## TaSi5C5Sn [Cm, monoclinic]
GGA-PBEsol results
crystal density: 5.457 g/cc
mean nearest-neighbour (NN) spacing: 1.922 angstrom
lattice constant a: 14.67 angstrom
b lattice parameter: 3.113 angstrom
c-axis lattice parameter: 7.692 angstrom
conventional unit-cell parameter β: 120.0 degrees

## Hg2PI [P3m1]
GGA-PBEsol results
crystal density: 8.520 g/cc
mean nearest-neighbour (NN) spacing: 2.725 angstrom
lattice constant a: 4.079 angstrom
c-axis lattice parameter: 7.561 angstrom
mean distance d_avg of the 6 nearest atoms from the P site: 2.694 angstrom

## MgZnO2 [P3m1, trigonal]
GGA-PBEsol results
crystal density: 4.270 g/cc
mean nearest-neighbour (NN) spacing: 1.971 angstrom
lattice constant a: 3.265 angstrom
c-axis lattice parameter: 5.125 angstrom
minimum Zn–neighbor distance d_min: 1.976 angstrom

## Co2NiSn [F-43m]
GGA-PBEsol results
crystal density: 9.747 g/cc
mean nearest-neighbour (NN) spacing: 2.537 angstrom
lattice constant a: 5.860 angstrom
mean distance d_avg of the 8 nearest atoms from the Co site: 2.537 angstrom

## Ti4SiGe3 [Cm, monoclinic]
GGA-PBEsol results
crystal density: 5.434 g/cc
mean nearest-neighbour (NN) spacing: 2.563 angstrom
lattice constant a: 12.59 angstrom
b lattice parameter: 3.435 angstrom
c-axis lattice parameter: 6.788 angstrom
conventional unit-cell parameter β: 114.4 degrees

## MnSTe [P-6m2, hexagonal]
rev-vdW-DF2 results
crystal density: 6.141 g/cc
mean nearest-neighbour (NN) spacing: 2.456 angstrom
lattice constant a: 3.314 angstrom
c-axis lattice parameter: 12.20 angstrom
mean distance d_avg of the 6 nearest atoms from the Mn site: 2.456 angstrom

## SnZrGe2S8 [Pmm2]
PBE+D3(BJ) results
crystal density: 3.965 g/cc
mean nearest-neighbour (NN) spacing: 2.424 angstrom
lattice constant a: 3.516 angstrom
b lattice parameter: 5.015 angstrom
c-axis lattice parameter: 14.53 angstrom
mean radius of the first coordination shell around the sulfur site: 2.474 angstrom

## AgAuSe [P63/mmc, hexagonal]
GGA-PBEsol results
crystal density: 11.21 g/cc
mean nearest-neighbour (NN) spacing: 2.740 angstrom
lattice constant a: 4.468 angstrom
c-axis lattice parameter: 6.576 angstrom
mean distance d_avg of the 12 nearest atoms from the Ag site: 3.059 angstrom

## WMo3Se8 [Pmm2]
r2SCAN+rVV10 results
crystal density: 7.362 g/cc
mean nearest-neighbour (NN) spacing: 2.531 angstrom
lattice constant a: 3.309 angstrom
b lattice parameter: 13.13 angstrom
c-axis lattice parameter: 5.731 angstrom
mean distance d_avg of the 3 nearest atoms from the Se site: 2.532 angstrom

## Li4CaMgSn2 [R-3m, rhombohedral]
GGA-PBE results
crystal density: 3.436 g/cc
mean nearest-neighbour (NN) spacing: 2.867 angstrom
lattice constant a: 4.808 angstrom
c-axis lattice parameter: 23.86 angstrom
mean distance d_avg of the 8 nearest atoms from the Mg site: 2.888 angstrom

## PbCd2S3 [Cmmm, orthorhombic]
GGA-PBEsol results
crystal density: 5.997 g/cc
mean nearest-neighbour (NN) spacing: 2.617 angstrom
lattice constant a: 5.152 angstrom
b lattice parameter: 14.92 angstrom
c-axis lattice parameter: 3.805 angstrom
mean distance d_avg of the 8 nearest atoms from the Pb site: 3.134 angstrom

## Ca [Im-3m, cubic]
GGA-PBEsol results
crystal density: 1.647 g/cc
mean nearest-neighbour (NN) spacing: 3.744 angstrom
lattice constant a: 4.323 angstrom
minimum Ca–neighbor distance d_min: 3.744 angstrom
experiment: density = 1.52 g/cm³ (bcc, 753 K), a = 4.48 Å (β, bcc, above 443 C)

## rock-salt TiC [Fm-3m, cubic], ε_[001] = -1%, uniaxial
GGA-PBEsol results
crystal density: 5.041 g/cc
mean nearest-neighbour (NN) spacing: 2.127 angstrom
min. Ti–1NN distance: 2.127 angstrom
distance from titanium to the furthest atom in its first coordination sphere: 2.153 angstrom
average lateral strain: 0.188 %
experiment: unstrained TiC (cubic, Fm-3m): density = 4.93 g/cm³ (293 K)

## HfNb2O6 [P-3m1, trigonal]
GGA-PBEsol results
crystal density: 8.357 g/cc
mean nearest-neighbour (NN) spacing: 2.123 angstrom
lattice constant a: 3.584 angstrom
c-axis lattice parameter: 8.222 angstrom
mean distance d_avg of the 8 nearest atoms from the Nb site: 2.142 angstrom

## PbCaZr2O6 [P4/mmm]
r²SCAN results
crystal density: 6.177 g/cc
mean nearest-neighbour (NN) spacing: 2.227 angstrom
lattice constant a: 4.133 angstrom
c-axis lattice parameter: 8.274 angstrom
mean distance d_avg of the 12 nearest atoms from the Pb site: 2.965 angstrom

## Ga4SeS3 [P-3m1, trigonal], ordering with P-3m1 symmetry, 17% of pairs unlike
PBE+D3(BJ) results
crystal density: 4.196 g/cc
mean nearest-neighbour (NN) spacing: 2.387 angstrom
lattice constant a: 3.650 angstrom
c-axis lattice parameter: 31.15 angstrom

## LaZn3Si2 [P6/mmm, hexagonal], initial space group P63/m
r²SCAN results
crystal density: 5.975 g/cc
mean nearest-neighbour (NN) spacing: 2.684 angstrom
lattice constant a: 5.595 angstrom
c-axis lattice parameter: 4.011 angstrom
minimum Zn–neighbor distance d_min: 2.575 angstrom

## body-centered cubic Sr
r²SCAN results
crystal density: 2.605 g/cc
mean nearest-neighbour (NN) spacing: 4.171 angstrom
lattice constant a: 4.816 angstrom
mean distance d_avg of the 8 nearest atoms from the Sr site: 4.171 angstrom
experiment: density = 2.52 g/cm³ (γ, bcc, high-temperature phase, actual measurement temperature unclear), a = 4.85 Å (γ, bcc, high-temperature phase, stable above 813 K)

## Hf6AlSiC4 [P-6m2, hexagonal]
GGA-PBEsol results
crystal density: 11.13 g/cc
mean nearest-neighbour (NN) spacing: 2.352 angstrom
lattice constant a: 3.262 angstrom
c-axis lattice parameter: 19.00 angstrom
mean radius of the first coordination shell around the hafnium site: 2.275 angstrom

## NaInI2O6 [Pc, monoclinic]
GGA-PBEsol results
remark: doubtful: the cell's symmetry or starting geometry may have kept it from a lower structure
crystal density: 3.768 g/cc
mean nearest-neighbour (NN) spacing: 1.922 angstrom
lattice constant a: 5.951 angstrom
b lattice parameter: 11.25 angstrom
c-axis lattice parameter: 8.748 angstrom
conventional unit-cell parameter β: 132.8 degrees

## AlCoPtNi [Pmmm]
GGA-PBEsol results
crystal density: 11.55 g/cc
mean nearest-neighbour (NN) spacing: 2.566 angstrom
lattice constant a: 3.607 angstrom
b lattice parameter: 3.650 angstrom
c-axis lattice parameter: 3.711 angstrom
mean distance d_avg of the 12 nearest atoms from the Al site: 2.585 angstrom

## NdRuO3 [Pm-3m, cubic]
GGA-PBE results
crystal density: 7.857 g/cc
mean nearest-neighbour (NN) spacing: 2.143 angstrom
lattice constant a: 3.958 angstrom
mean distance d_avg of the 6 nearest atoms from the Ru site: 1.979 angstrom

## SrNbBiS6 [P312, trigonal]
DFT-LDA results
crystal density: 4.590 g/cc
mean nearest-neighbour (NN) spacing: 2.520 angstrom
lattice constant a: 6.896 angstrom
c-axis lattice parameter: 5.111 angstrom
mean distance d_avg of the 6 nearest atoms from the Bi site: 2.752 angstrom

## Ba3HfNb2O9 [P4/mmm, tetragonal]
r²SCAN results
crystal density: 7.279 g/cc
mean nearest-neighbour (NN) spacing: 2.224 angstrom
lattice constant a: 4.115 angstrom
c-axis lattice parameter: 12.40 angstrom
mean distance d_avg of the 5 nearest atoms from the Nb site: 2.053 angstrom

## Pb2Bi2Te5 [R3m]
rev-vdW-DF2 results
crystal density: 7.642 g/cc
mean nearest-neighbour (NN) spacing: 3.099 angstrom
lattice constant a: 4.462 angstrom
c-axis lattice parameter: 55.58 angstrom
mean distance d_avg of the 3 nearest atoms from the Pb site: 3.067 angstrom
experiment: Pb2Bi2Te5 (Pb2Bi2Se5 type, P-3m1): density = 8.1 g/cm³ (film, from lattice parameters, electron diffraction)

## Li4LaNbN4 [P2/m, monoclinic]
GGA-PBEsol results
crystal density: 4.726 g/cc
mean nearest-neighbour (NN) spacing: 2.036 angstrom
lattice constant a: 5.434 angstrom
b lattice parameter: 3.303 angstrom
c-axis lattice parameter: 6.185 angstrom
conventional unit-cell parameter β: 92.55 degrees

## EuPdCdHg [F-43m, cubic]
GGA-PBEsol results
crystal density: 11.01 g/cc
mean nearest-neighbour (NN) spacing: 3.036 angstrom
lattice constant a: 7.011 angstrom
mean distance d_avg of the 8 nearest atoms from the Hg site: 3.036 angstrom

## BaCO3 [Pnma, orthorhombic]
GGA-PBE results
crystal density: 3.760 g/cc
mean nearest-neighbour (NN) spacing: 1.578 angstrom
lattice constant a: 7.678 angstrom
b lattice parameter: 9.517 angstrom
c-axis lattice parameter: 4.770 angstrom
mean distance d_avg of the 6 nearest atoms from the Ba site: 2.736 angstrom
experiment: density = 4.3 g/cm³ (288 K), a = 6.436, b = 5.31, c = 8.912 Å (298 K, diffraction, on the paper's own axes)

## HTaO3 [R-3c, rhombohedral]
GGA-PBEsol results
crystal density: 8.597 g/cc
mean nearest-neighbour (NN) spacing: 1.563 angstrom
lattice constant a: 4.645 angstrom
c-axis lattice parameter: 14.26 angstrom
mean distance d_avg of the 6 nearest atoms from the H site: 2.160 angstrom

## C [R-3m, rhombohedral]
rVV10 results
crystal density: 2.181 g/cc
mean nearest-neighbour (NN) spacing: 1.426 angstrom
lattice constant a: 2.470 angstrom
c-axis lattice parameter: 20.77 angstrom
minimum C–neighbor distance d_min: 1.426 angstrom
experiment: C (phase not stated): density = 3.51 g/cm³

## AgAuNi2In8 [P422, tetragonal]
GGA-PBEsol results
crystal density: 9.371 g/cc
mean nearest-neighbour (NN) spacing: 2.779 angstrom
lattice constant a: 6.675 angstrom
c-axis lattice parameter: 5.333 angstrom
mean distance d_avg of the 10 nearest atoms from the Ni site: 2.807 angstrom

## TaRuCo2 [P4/mmm, tetragonal]
GGA-PBEsol results
crystal density: 13.25 g/cc
mean nearest-neighbour (NN) spacing: 2.604 angstrom
lattice constant a: 3.696 angstrom
c-axis lattice parameter: 3.668 angstrom
mean distance d_avg of the 12 nearest atoms from the Ru site: 2.607 angstrom